BiCdO3 (R3)
functional: r²SCAN, quasi-harmonic to first order
direction-averaged linear expansion coefficient α_L(300 K) computed with the r2SCAN functional: 8.3 ×10⁻⁶ K⁻¹
mean α_L (r²SCAN, 300–1000 K): 9.5 ×10⁻⁶ K⁻¹
r2SCAN-calculated mean Grüneisen constant at 300 K: 1.11
r2SCAN thermal pressure coefficient at 300 K: 2.70 MPa/K

C40 niobium disilicide (No. 180)
functional: r²SCAN, quasi-harmonic to first order
direction-averaged linear expansion coefficient α_L(300 K) computed with the r2SCAN functional: 7.2 ×10⁻⁶ K⁻¹
mean α_L (r²SCAN, 300–1000 K): 8.0 ×10⁻⁶ K⁻¹
r2SCAN-calculated mean Grüneisen constant at 300 K: 1.56
r2SCAN thermal pressure coefficient at 300 K: 3.87 MPa/K
experiment: linear thermal expansion coefficient = 11.7 10⁻⁶/K (273 to 1473 K)

Ba2NiWO6 (Fm-3m)
functional: r²SCAN, quasi-harmonic to first order
direction-averaged linear expansion coefficient α_L(300 K) computed with the r2SCAN functional: 10.4 ×10⁻⁶ K⁻¹
mean α_L (r²SCAN, 300–1000 K): 11.6 ×10⁻⁶ K⁻¹
r2SCAN-calculated mean Grüneisen constant at 300 K: 1.75
r2SCAN thermal pressure coefficient at 300 K: 4.43 MPa/K

HfCaN2 (No. 166)
functional: r²SCAN, quasi-harmonic to first order
direction-averaged linear expansion coefficient α_L(300 K) computed with the r2SCAN functional: 8.7 ×10⁻⁶ K⁻¹
mean α_L (r²SCAN, 300–1000 K): 9.9 ×10⁻⁶ K⁻¹
r2SCAN-calculated mean Grüneisen constant at 300 K: 1.85
r2SCAN thermal pressure coefficient at 300 K: 4.64 MPa/K

Cu2ZnSnSe2S2 (C2)
functional: r²SCAN, quasi-harmonic to first order
direction-averaged linear expansion coefficient α_L(300 K) computed with the r2SCAN functional: 9.8 ×10⁻⁶ K⁻¹
mean α_L (r²SCAN, 300–1000 K): 10.5 ×10⁻⁶ K⁻¹
r2SCAN-calculated mean Grüneisen constant at 300 K: 1.12
r2SCAN thermal pressure coefficient at 300 K: 2.01 MPa/K

Cr2BaO4 (No. 59)
functional: r²SCAN, quasi-harmonic to first order
direction-averaged linear expansion coefficient α_L(300 K) computed with the r2SCAN functional: 6.5 ×10⁻⁶ K⁻¹
mean α_L (r²SCAN, 300–1000 K): 7.8 ×10⁻⁶ K⁻¹
r2SCAN-calculated mean Grüneisen constant at 300 K: 1.03
r2SCAN thermal pressure coefficient at 300 K: 2.44 MPa/K

Ni3Fe2 (No. 12)
functional: r²SCAN, quasi-harmonic to first order
direction-averaged linear expansion coefficient α_L(300 K) computed with the r2SCAN functional: 11.84 ×10⁻⁶ K⁻¹
mean α_L (r²SCAN, 300–1000 K): 12.6 ×10⁻⁶ K⁻¹
r2SCAN-calculated mean Grüneisen constant at 300 K: 1.96
r2SCAN thermal pressure coefficient at 300 K: 6.86 MPa/K

Gd3YO6 (Ia-3)
functional: r²SCAN, quasi-harmonic to first order
direction-averaged linear expansion coefficient α_L(300 K) computed with the r2SCAN functional: 6.7 ×10⁻⁶ K⁻¹
mean α_L (r²SCAN, 300–1000 K): 7.7 ×10⁻⁶ K⁻¹
r2SCAN-calculated mean Grüneisen constant at 300 K: 1.27
r2SCAN thermal pressure coefficient at 300 K: 2.80 MPa/K

Mg2Si2As3P (C2)
functional: r²SCAN, quasi-harmonic to first order
direction-averaged linear expansion coefficient α_L(300 K) computed with the r2SCAN functional: 4.7 ×10⁻⁶ K⁻¹
mean α_L (r²SCAN, 300–1000 K): 5.6 ×10⁻⁶ K⁻¹
r2SCAN-calculated mean Grüneisen constant at 300 K: 0.59
r2SCAN thermal pressure coefficient at 300 K: 0.94 MPa/K
r2SCAN a-axis CTE at 300 K: -1.2 ×10⁻⁶ K⁻¹
r2SCAN b-axis CTE at 300 K: 9.1 ×10⁻⁶ K⁻¹

Fe5Co3 (Im-3m)
functional: r²SCAN, quasi-harmonic to first order
direction-averaged linear expansion coefficient α_L(300 K) computed with the r2SCAN functional: 9.29 ×10⁻⁶ K⁻¹
mean α_L (r²SCAN, 300–1000 K): 10.3 ×10⁻⁶ K⁻¹
r2SCAN-calculated mean Grüneisen constant at 300 K: 1.65
r2SCAN thermal pressure coefficient at 300 K: 5.40 MPa/K

AgInSeS (Cc)
functional: r²SCAN+rVV10, quasi-harmonic to first order
direction-averaged linear expansion coefficient α_L(300 K) computed with the r2SCAN functional: 3.3 ×10⁻⁶ K⁻¹
mean α_L (r²SCAN, 300–1000 K): 3.8 ×10⁻⁶ K⁻¹
r2SCAN-calculated mean Grüneisen constant at 300 K: 0.34
r2SCAN thermal pressure coefficient at 300 K: 0.52 MPa/K
r2SCAN a-axis CTE at 300 K: 4.9 ×10⁻⁶ K⁻¹
r2SCAN b-axis CTE at 300 K: 8.0 ×10⁻⁶ K⁻¹

HfGeO4 (hafnium germanate) (No. 88)
functional: r²SCAN, quasi-harmonic to first order
direction-averaged linear expansion coefficient α_L(300 K) computed with the r2SCAN functional: 4.7 ×10⁻⁶ K⁻¹
mean α_L (r²SCAN, 300–1000 K): 6.0 ×10⁻⁶ K⁻¹
r2SCAN-calculated mean Grüneisen constant at 300 K: 1.13
r2SCAN thermal pressure coefficient at 300 K: 3.22 MPa/K
r2SCAN a-axis CTE at 300 K: 3.4 ×10⁻⁶ K⁻¹
r2SCAN b-axis CTE at 300 K: 3.4 ×10⁻⁶ K⁻¹

G-phase Ni16Mg6Ge7
functional: r²SCAN, quasi-harmonic to first order
direction-averaged linear expansion coefficient α_L(300 K) computed with the r2SCAN functional: 12.7 ×10⁻⁶ K⁻¹
mean α_L (r²SCAN, 300–1000 K): 13.6 ×10⁻⁶ K⁻¹
r2SCAN-calculated mean Grüneisen constant at 300 K: 1.84
r2SCAN thermal pressure coefficient at 300 K: 5.54 MPa/K

MgTi3N4 (Pm-3m)
functional: r²SCAN, quasi-harmonic to first order
direction-averaged linear expansion coefficient α_L(300 K) computed with the r2SCAN functional: 8.2 ×10⁻⁶ K⁻¹
mean α_L (r²SCAN, 300–1000 K): 10.0 ×10⁻⁶ K⁻¹
r2SCAN-calculated mean Grüneisen constant at 300 K: 2.01
r2SCAN thermal pressure coefficient at 300 K: 6.41 MPa/K

CdTi3N2 (P63/mmc)
functional: r²SCAN, quasi-harmonic to first order
direction-averaged linear expansion coefficient α_L(300 K) computed with the r2SCAN functional: 7.79 ×10⁻⁶ K⁻¹
mean α_L (r²SCAN, 300–1000 K): 8.8 ×10⁻⁶ K⁻¹
r2SCAN-calculated mean Grüneisen constant at 300 K: 1.43
r2SCAN thermal pressure coefficient at 300 K: 3.76 MPa/K

Fe4NbZr (No. 216)
functional: r²SCAN, quasi-harmonic to first order
direction-averaged linear expansion coefficient α_L(300 K) computed with the r2SCAN functional: 7.83 ×10⁻⁶ K⁻¹
mean α_L (r²SCAN, 300–1000 K): 8.3 ×10⁻⁶ K⁻¹
r2SCAN-calculated mean Grüneisen constant at 300 K: 1.27
r2SCAN thermal pressure coefficient at 300 K: 3.48 MPa/K

MnPd4 (I4/m)
functional: r²SCAN, quasi-harmonic to first order
direction-averaged linear expansion coefficient α_L(300 K) computed with the r2SCAN functional: 12.78 ×10⁻⁶ K⁻¹
mean α_L (r²SCAN, 300–1000 K): 13.2 ×10⁻⁶ K⁻¹
r2SCAN-calculated mean Grüneisen constant at 300 K: 2.28
r2SCAN thermal pressure coefficient at 300 K: 6.20 MPa/K

Ag2SiSe3 (No. 14)
functional: r²SCAN, quasi-harmonic to first order
direction-averaged linear expansion coefficient α_L(300 K) computed with the r2SCAN functional: 16.5 ×10⁻⁶ K⁻¹
r2SCAN-calculated mean Grüneisen constant at 300 K: 1.09
r2SCAN thermal pressure coefficient at 300 K: 1.72 MPa/K
r2SCAN a-axis CTE at 300 K: 17.2 ×10⁻⁶ K⁻¹
r2SCAN b-axis CTE at 300 K: 8.9 ×10⁻⁶ K⁻¹
coefficient of linear thermal expansion parallel to c at 300 K from DFT with the r2SCAN functional: 22.8 ×10⁻⁶ K⁻¹

PtNa2S2 (No. 36)
functional: r²SCAN+rVV10, quasi-harmonic to first order
direction-averaged linear expansion coefficient α_L(300 K) computed with the r2SCAN functional: 20.7 ×10⁻⁶ K⁻¹
r2SCAN-calculated mean Grüneisen constant at 300 K: 1.39
r2SCAN thermal pressure coefficient at 300 K: 2.68 MPa/K
r2SCAN a-axis CTE at 300 K: 5.8 ×10⁻⁶ K⁻¹
r2SCAN b-axis CTE at 300 K: 29.4 ×10⁻⁶ K⁻¹
coefficient of linear thermal expansion parallel to c at 300 K from DFT with the r2SCAN functional: 26.9 ×10⁻⁶ K⁻¹

Ga6MoO12 (R-3)
functional: r²SCAN, quasi-harmonic to first order
direction-averaged linear expansion coefficient α_L(300 K) computed with the r2SCAN functional: 10.4 ×10⁻⁶ K⁻¹
mean α_L (r²SCAN, 300–1000 K): 11.9 ×10⁻⁶ K⁻¹
r2SCAN-calculated mean Grüneisen constant at 300 K: 2.16
r2SCAN thermal pressure coefficient at 300 K: 6.77 MPa/K

ordered Mg0.25Zn0.75Se (No. 215)
functional: r²SCAN, quasi-harmonic to first order
direction-averaged linear expansion coefficient α_L(300 K) computed with the r2SCAN functional: 7.4 ×10⁻⁶ K⁻¹
mean α_L (r²SCAN, 300–1000 K): 8.0 ×10⁻⁶ K⁻¹
r2SCAN-calculated mean Grüneisen constant at 300 K: 0.81
r2SCAN thermal pressure coefficient at 300 K: 1.34 MPa/K

AlPdCaSi2 (No. 119)
functional: r²SCAN, quasi-harmonic to first order
direction-averaged linear expansion coefficient α_L(300 K) computed with the r2SCAN functional: 14.1 ×10⁻⁶ K⁻¹
mean α_L (r²SCAN, 300–1000 K): 15.14 ×10⁻⁶ K⁻¹
r2SCAN-calculated mean Grüneisen constant at 300 K: 1.97
r2SCAN thermal pressure coefficient at 300 K: 4.15 MPa/K

Ni4Sc3Ge2Si2 (No. 71)
functional: r²SCAN, quasi-harmonic to first order
direction-averaged linear expansion coefficient α_L(300 K) computed with the r2SCAN functional: 10.4 ×10⁻⁶ K⁻¹
mean α_L (r²SCAN, 300–1000 K): 11.2 ×10⁻⁶ K⁻¹
r2SCAN-calculated mean Grüneisen constant at 300 K: 1.68
r2SCAN thermal pressure coefficient at 300 K: 4.38 MPa/K

InSc3O (No. 221)
functional: r²SCAN+rVV10, quasi-harmonic to first order
direction-averaged linear expansion coefficient α_L(300 K) computed with the r2SCAN functional: 11.4 ×10⁻⁶ K⁻¹
mean α_L (r²SCAN, 300–1000 K): 12.7 ×10⁻⁶ K⁻¹
r2SCAN-calculated mean Grüneisen constant at 300 K: 1.64
r2SCAN thermal pressure coefficient at 300 K: 3.57 MPa/K

ordered Mg0.25Zn0.75O (No. 8)
functional: r²SCAN, quasi-harmonic to first order
direction-averaged linear expansion coefficient α_L(300 K) computed with the r2SCAN functional: 4.4 ×10⁻⁶ K⁻¹
mean α_L (r²SCAN, 300–1000 K): 6.1 ×10⁻⁶ K⁻¹
r2SCAN-calculated mean Grüneisen constant at 300 K: 0.68
r2SCAN thermal pressure coefficient at 300 K: 1.85 MPa/K

Nb3TiB8 (No. 191)
functional: r²SCAN, quasi-harmonic to first order
direction-averaged linear expansion coefficient α_L(300 K) computed with the r2SCAN functional: 5.8 ×10⁻⁶ K⁻¹
mean α_L (r²SCAN, 300–1000 K): 7.63 ×10⁻⁶ K⁻¹
r2SCAN-calculated mean Grüneisen constant at 300 K: 1.64
r2SCAN thermal pressure coefficient at 300 K: 4.81 MPa/K

HfCa2O4 (No. 61)
functional: r²SCAN, quasi-harmonic to first order
direction-averaged linear expansion coefficient α_L(300 K) computed with the r2SCAN functional: 7.4 ×10⁻⁶ K⁻¹
mean α_L (r²SCAN, 300–1000 K): 8.7 ×10⁻⁶ K⁻¹
r2SCAN-calculated mean Grüneisen constant at 300 K: 1.22
r2SCAN thermal pressure coefficient at 300 K: 2.98 MPa/K

SnCdCu2Te2S2 (No. 5)
functional: r²SCAN+rVV10, quasi-harmonic to first order
direction-averaged linear expansion coefficient α_L(300 K) computed with the r2SCAN functional: 8.3 ×10⁻⁶ K⁻¹
mean α_L (r²SCAN, 300–1000 K): 8.9 ×10⁻⁶ K⁻¹
r2SCAN-calculated mean Grüneisen constant at 300 K: 0.97
r2SCAN thermal pressure coefficient at 300 K: 1.52 MPa/K

MgSb4O9 (No. 13)
functional: r²SCAN, quasi-harmonic to first order
direction-averaged linear expansion coefficient α_L(300 K) computed with the r2SCAN functional: 6.0 ×10⁻⁶ K⁻¹
mean α_L (r²SCAN, 300–1000 K): 7.3 ×10⁻⁶ K⁻¹
r2SCAN-calculated mean Grüneisen constant at 300 K: 0.69
r2SCAN thermal pressure coefficient at 300 K: 1.62 MPa/K
r2SCAN a-axis CTE at 300 K: -3.1 ×10⁻⁶ K⁻¹
r2SCAN b-axis CTE at 300 K: 12.5 ×10⁻⁶ K⁻¹

beta-magnesium silicide
functional: r²SCAN, quasi-harmonic to first order
direction-averaged linear expansion coefficient α_L(300 K) computed with the r2SCAN functional: 13.76 ×10⁻⁶ K⁻¹
mean α_L (r²SCAN, 300–1000 K): 14.9 ×10⁻⁶ K⁻¹
r2SCAN-calculated mean Grüneisen constant at 300 K: 1.34
r2SCAN thermal pressure coefficient at 300 K: 2.34 MPa/K
experiment: linear thermal expansion coefficient = 15.5 10⁻⁶/K, Grüneisen parameter = 1.17 (polycrystal, 295 K, macroscopic value from thermal expansion and calorimetry)

Ta5Mo (P4/mmm)
functional: r²SCAN, quasi-harmonic to first order
direction-averaged linear expansion coefficient α_L(300 K) computed with the r2SCAN functional: 6.4 ×10⁻⁶ K⁻¹
mean α_L (r²SCAN, 300–1000 K): 6.7 ×10⁻⁶ K⁻¹
r2SCAN-calculated mean Grüneisen constant at 300 K: 1.73
r2SCAN thermal pressure coefficient at 300 K: 4.03 MPa/K

VAs (vanadium arsenide) (No. 63)
functional: r²SCAN, quasi-harmonic to first order
direction-averaged linear expansion coefficient α_L(300 K) computed with the r2SCAN functional: 11.0 ×10⁻⁶ K⁻¹
mean α_L (r²SCAN, 300–1000 K): 11.6 ×10⁻⁶ K⁻¹
r2SCAN-calculated mean Grüneisen constant at 300 K: 1.40
r2SCAN thermal pressure coefficient at 300 K: 3.27 MPa/K